First-principles data

Calculations on an atomically thin sheet of ordered In$_{0.5}$Ga$_{0.5}$Se with rev-vdW-DF2 (remark: doubtful) yield a conduction band minimum below the vacuum level of 4.55 eV.
With r²SCAN+rVV10, we obtain for FeAuNi2 [Pmma] a total magnetic moment per atom of 1.18 μB per atom.
With r2SCAN, we obtain for zinc-blende CuCl [F-43m] an atomic volume of 19.2 Å³/atom. Experiment gives it a volume of 19.90 Å³/atom (diffraction).
Calculations on HfGeTi$_{2}$Se$_{8}$ [Pmm2] with r²SCAN+rVV10 yield a crystal density of 5.549 g/cm^3, a nearest-neighbor distance averaged over all atoms of 2.507 Å, an a of 3.597 Å, a lattice parameter b of 5.154 Å, a lattice parameter c of 15.80 Å and a Se-site bond distance averaged over the first neighbor shell of 2.554 Å.